{"formula": "ordered GaP0.4As0.6", "sg": "R3m, No. 160", "xc": "r²SCAN+D3(BJ)-ATM", "theoretical largest Eg near the Fermi energy [eV]": 1.350, "theoretical energy separation between the highest filled and lowest empty states [eV]": 1.350, "experiment": "GaP0.4As0.6 (alloy, F-43m): band gap = 1.91 eV (300 K)"}
{"formula": "Mg2HfSiO6", "sg": "R3, No. 146", "case": "Ga_Hf center, 1 in 4", "xc": "r²SCAN+D3(BJ)", "theoretical largest Eg near the Fermi energy [eV]": 5.478, "theoretical energy separation between the highest filled and lowest empty states [eV]": 0.000}
{"formula": "ZrSiC2", "sg": "R3m, No. 160", "case": "neutral C_Zr center, under +3.6% of biaxial strain in the (0001) plane (on the ordered crystal's own axes), 28-atom cell", "xc": "r2SCAN", "remark": "doubtful", "theoretical largest Eg near the Fermi energy [eV]": 0.373}
{"formula": "chalcopyrite AgAlSe2", "sg": "I-42d", "xc": "r2SCAN", "theoretical largest Eg near the Fermi energy [eV]": 1.625, "theoretical energy separation between the highest filled and lowest empty states [eV]": 1.625, "experiment": "band gap = 2.55 eV"}
{"formula": "ordered Mg0.5Zn0.5O", "sg": "Pmc21, No. 26", "case": "Al_Mg center, 1 in 8", "xc": "WC", "theoretical largest Eg near the Fermi energy [eV]": 2.034, "theoretical energy separation between the highest filled and lowest empty states [eV]": 0.000, "experiment": "Mg0.5Zn0.5O (alloy): band gap = 4.5 eV (film, metastable solid solution)"}
{"formula": "Al2O3 (aluminum(III) oxide)", "sg": "R-3, No. 148", "xc": "HSEsol", "theoretical largest Eg near the Fermi energy [eV]": 7.751, "theoretical energy separation between the highest filled and lowest empty states [eV]": 7.751, "experiment": "Al2O3 (phase not stated): band gap = 9.0 eV (bulk)"}
{"formula": "Te5Se4", "sg": "P1, No. 1", "xc": "PBE", "remark": "doubtful", "theoretical largest Eg near the Fermi energy [eV]": 0.578, "theoretical energy separation between the highest filled and lowest empty states [eV]": 0.578}
{"formula": "BaZrO3 (barium zirconium oxide)", "sg": "I4/mcm, No. 140", "xc": "LDA", "theoretical largest Eg near the Fermi energy [eV]": 2.969, "theoretical energy separation between the highest filled and lowest empty states [eV]": 2.969, "experiment": "BaZrO3 (perovskite, Pm-3m): band gap = 5.0 eV (powder, optical spectroscopy)"}
{"formula": "B-diniobium pentoxide", "case": "N_O center (next to 1 Nb), 1 in 20", "xc": "HSE06@PBE", "remark": "doubtful", "theoretical largest Eg near the Fermi energy [eV]": 1.866, "experiment": "undoped Nb2O5 (amorphous): band gap = 3.4 eV"}
{"formula": "Li2Cu2SeTe", "sg": "P4mm", "case": "neutral Te vacancy, 24-atom cell", "xc": "PBEsol", "theoretical largest Eg near the Fermi energy [eV]": 0.736, "theoretical energy separation between the highest filled and lowest empty states [eV]": 0.736}
{"formula": "In2GaAl3N6", "sg": "Cm", "case": "Ge substituting for Al (site 1 of 3), 1 in 9", "xc": "PBE", "theoretical largest Eg near the Fermi energy [eV]": 1.177, "theoretical energy separation between the highest filled and lowest empty states [eV]": 0.000}
{"formula": "Na3AgO", "sg": "R-3m, No. 166", "case": "Hg_Ag center, 1 in 7", "xc": "PBE+D3(BJ)", "theoretical largest Eg near the Fermi energy [eV]": 0.323, "theoretical energy separation between the highest filled and lowest empty states [eV]": 0.000}